DFT results

Compound & Symmetry & Case & observed & Method & Formation enthalpy [eV atom⁻¹] \\
\hline
tetragonal titanium ruthenium copper phosphide Ti2RuCuP2 & P-4m2 & - & - & r²SCAN+rVV10 & -0.9 \\
cubic lithium cobalt germanide LiCo2Ge & Fm-3m & - & - & DFT (r2SCAN) & -0.1 \\
monoclinic magnesium aluminum selenide Mg2Al2Se5 & C2 & - & - & r²SCAN+rVV10 & -1.2 \\
orthorhombic strontium calcium orthosilicate (SrCaSiO4) & Pnma & - & - & DFT (r2SCAN) & -3.3 \\
rhombohedral Cd2O3Ra3S2 & R3m & - & - & DFT (r2SCAN) & -1.9 \\
hexagonal AcCl2H & P6_3/mmc & - & - & hybrid DFT (HSE06) & -2.0 \\
tetragonal magnesium rhodium hydride Mg2Rh5H13 & P4/mmm & - & - & DFT (r2SCAN) & -0.1 \\
monoclinic barium iodate (Ba(IO3)2) & C2/c & - & formation enthalpy = -997.5 kJ/mol (298 K) & DFT (r2SCAN) & -1.1 \\
orthorhombic BaSeTe & Ima2 & - & - & DFT (r2SCAN) & -1.5 \\
cubic cesium boride CsB6 & Pm-3m & - & - & DFT (PBE) & 0.2 \\
Hg5Ga2Ge2Se11 & P1 & - & - & DFT (r2SCAN) & -0.4 \\
tetragonal Br6ClCsMo2 & I4_1/amd & - & - & r²SCAN+U+rVV10 & -1.2 \\
tetragonal gadolinium titanium germanide GdTiGe & P4/nmm & - & - & DFT (r2SCAN) & -0.8 \\
monoclinic FO9P2Re2 & C2 & - & - & DFT (r2SCAN) & -2.0 \\
rhombohedral IOTl3 & R-3m & - & - & r²SCAN+rVV10 & -0.7 \\
monoclinic common salt (NaCl) & C2/m & - & NaCl (Fm-3m): formation enthalpy = -411 kJ/mol, or -2.13 eV/atom (298 K, thermochemical table) & DFT (r2SCAN) & -2.0 \\
rhombohedral iridium platinum boride Ir4PtB2 & R-3m & - & - & DFT (r2SCAN) & -0.1 \\
hexagonal actinium platinum germanide AcPtGe & P6_3/mmc & - & - & DFT (r2SCAN) & -1.1 \\
tetragonal sodium lead iodide Na2PbI4 & I4/mmm & - & - & DFT (r2SCAN) & -1.2 \\
monoclinic cobalt manganese fluoride CoMn2F6 & C2/c & - & - & r²SCAN+U & -2.7 \\
hexagonal Hf4Al3 intermetallic & P6/mmm & spin-paired calculation & - & DFT (r2SCAN) & -0.4 \\
hexagonal potassium cobalt hydride KCoH3 & P6_3/mmc & - & - & DFT (r2SCAN) & -0.2 \\
tetragonal Cl5HMn2Rb2 & P4/mmm & - & - & r²SCAN+U+rVV10 & -1.7 \\
monoclinic potassium niobium molybdenum oxide K2Nb2MoO9 & Pm & - & - & DFT (r2SCAN) & -2.5 \\